rhombohedral Pb3SnHgS5 (R3m, No. 160) was studied in GGA-PBEsol, where its orientationally averaged effective hole mass (harmonic average) equals 0.373 m_0.
Ca2Pd3O5 (Cmmm) (at 15 GPa) was studied in GGA-PBEsol, where its computed bandgap equals 0.00 eV.
Within PET-OMat-S (machine-learned potential), monoclinic Pd6AuIn2 (C2/m, No. 12) is found to have a lowest zone-centre optic mode frequency (negative when imaginary) of 46.95 cm^-1.
rhombohedral Al7PAs2Sb4 (R3m, No. 160) (at a pressure of 4 GPa) was studied in HSE, where its cell volume per atom equals 24.7 A^3/atom.
monoclinic C28H22O2S4 (P2_1/c, No. 14) (at a pressure of 2 GPa) was studied in DFT-LDA, where its electron effective mass equals 1.80 m_0.
tetragonal Hf3B2 (P4/mbm, No. 127) (in the Ta3B2 lattice) was studied in r²SCAN, where its B0 equals 275 GPa.
Within HSE, Ba2MgSeO6 (Fm-3m) (-2.4% biaxial strain in the (001) plane) is found to have a reflectance at 589 nm of 10.96 %, a real refractive index (589 nm) of 1.990, an extinction coefficient κ (λ = 589 nm) of 0.000, a real refractive index (193 nm) of 2.041 and an extinction coefficient κ (λ = 193 nm) of 0.142.
rhombohedral Pb3Te4 (R-3m, No. 166) was studied in HSE, where its mean density of states in a window of roughly ±0.2 eV centred on EF equals 0.483 states/eV per atom.
orthorhombic ordered In0.875Al0.125P (Pmm2, No. 25) was studied in GGA-PBEsol, where its cell volume per atom equals 20.5 A^3/atom.
Within rev-vdW-DF2, orthorhombic Lu2S3 (lutetium sulfide) (Pnma, No. 62) (in the Sb2S3 lattice) is found to have an average nearest-neighbor distance of 2.739 Å and a mean distance between the Lu site and its first-shell neighbors of 2.781 Å.
Within HSEsol, BiVCl6 (R-3) (-1% uniaxial strain along [0001]) is found to have a computed bandgap of 2.42 eV.
Within GFN1-xTB (tight binding), rhombohedral PbSi7C3Ge5 (R3m, No. 160) is found to have a mean density of states in a window of roughly ±0.4 eV centred on EF of 0.102 states/eV per atom.
Within r2SCAN+rVV10, hexagonal ScPd6Pb2 (P-62m, No. 189) is found to have a cell volume per atom of 17.4 A^3/atom.
Within r2SCAN+SOC, cubic AuPbAs (P2_13, No. 198) is found to have a mean density of states in a window of roughly ±0.4 eV centred on EF of 0.416 states/eV per atom.
tetragonal Hg4Se2STe (I-42m, No. 121) was studied in PET-OMat-S (machine-learned potential), where its isotropic shear modulus μ (Hill approximation) equals 13.43 GPa, its modulus of elasticity (Hill average) equals 36.25 GPa, its c11 equals 49.93 GPa, its c12 equals 35.93 GPa, its c13 equals 35.29 GPa and its c33 equals 49.30 GPa.
monoclinic TaWMoS6 (Cm, No. 8) (-2% biaxial strain parallel to (001)) was studied in r2SCAN+D3(BJ), where its mean density of states in a window of roughly ±0.2 eV centred on EF equals 0.294 states/eV per atom, its total energy per atom referenced to zero strain equals 7.623 meV atom⁻¹ and its mean in-plane stress (negative in compression) equals -3.344 GPa.
Zr2NbGe2 (P4/mbm) was studied in AM05 (remark: doubtful: it includes the strain energy of another functional's geometry), where its formation energy equals -0.83 eV atom⁻¹.
BaZnSb2 (P4/nmm) (+1.6% biaxial strain in the (001) plane) was studied in rev-vdW-DF2, where its total energy per atom referenced to zero strain equals 3.938 meV atom⁻¹ and its mean in-plane stress (negative in compression) equals 1.196 GPa.
Within WC, HfPd4Sn3 (R-3m) is found to have a cell volume per atom of 18.2 A^3/atom.
TiAl5TaRe2 (Cm) was studied in GGA-PBEsol, where its mean density of states in a window of roughly ±0.2 eV centred on EF equals 0.521 states/eV per atom.
Within HSE03, monoclinic Pd8InSn2 (C2/m, No. 12) (in the Au8InSn2 lattice) is found to have a mean density of states in a window of roughly ±0.4 eV centred on EF of 0.371 states/eV per atom.
Within HSE, tetragonal Zr2AuNiCu2In2 (P-4m2, No. 115) is found to have a cell volume per atom of 16.9 A^3/atom.
As measured, Cu2ZnSiS4 (Pmn21) has a = 7.437, b = 6.4, c = 6.139 Å (296 K, diffraction, on the paper's own axes) and a density of 3.94 g/cm³ (orthorhombic wurtz-stannite, observed). wurtz-stannite copper zinc silicon sulfide was studied in r²SCAN, where its unit-cell parameter a equals 7.307 Å, its b equals 6.410 Å, its c lattice constant equals 6.114 Å, its mass density equals 4.045 g/cm3, its average nearest-neighbor distance equals 2.197 Å and its shortest Si–neighbor distance in the first coordination shell equals 2.136 Å.
K2CdPb (Cmcm) was studied in PET-MAD-S 1.6 (machine-learned potential) (remark: without LO-TO splitting), where its ω_max(Γ) equals 167 cm^-1.
In experiments on NiAs2 (Pnnm), a = 4.758, b = 5.795, c = 3.544 Å (diffraction, on the paper's own axes). In experiments on unstrained NiAs2 (rammelsbergite, Pnnm), the density is 7.1 g/cm³. Within r²SCAN, rammelsbergite (NiAs2) (Pnnm) (+2.25% biaxial strain in the (001) plane) is found to have a unit-cell parameter a of 4.862 Å, a b of 5.900 Å, a c lattice constant of 3.477 Å, a mass density of 6.944 g/cm3, an average nearest-neighbor distance of 2.388 Å and a shortest Ni–neighbor distance in the first coordination shell of 2.388 Å.
Within PBEsol+D3, MgHg4Zn2S7 (Imm2) (remark: doubtful: it includes the strain energy of another functional's geometry) is found to have a formation energy of -0.63 eV atom⁻¹.
Within r²SCAN, hexagonal CsY2TlTe4 (P-6m2, No. 187) is found to have an electron effective mass of 0.56 m_0.
monoclinic YSc2Hf3N6 (C2/m, No. 12) was studied in r²SCAN, where its cell volume per atom equals 11.9 A^3/atom.
monoclinic CrAu4 (C2/m, No. 12) was studied in WC, where its net magnetization equals 0.00 Bohr magnetons per atom.
rhombohedral Li2PbF6 (lithium hexafluoroplumbate) (R3, No. 146) was studied in PBEsol+D3, where its B0 equals 32 GPa.
Within r²SCAN, tetragonal As2S2Te (I4/mmm, No. 139) is found to have a cell volume per atom of 22.2 A^3/atom.
Within LAK, rhombohedral Fe4CoSn2 (R-3m, No. 166) (at a pressure of 12 GPa) is found to have a net magnetization of 1.66 Bohr magnetons per atom.